DFT results

In experiments on LiPd2Sn (Fm-3m), a = 6.264 Å (Heusler L21, 300 K, powder XRD). Within GGA-PBE, cubic LiPd$_2$Sn [Fm$\bar{3}$m, cubic] is found to have a lattice constant a of 6.352 Å, a mass per unit volume of 8.774 g/cc and an avg. NN distance r$_{NN}$ of 2.750 Å.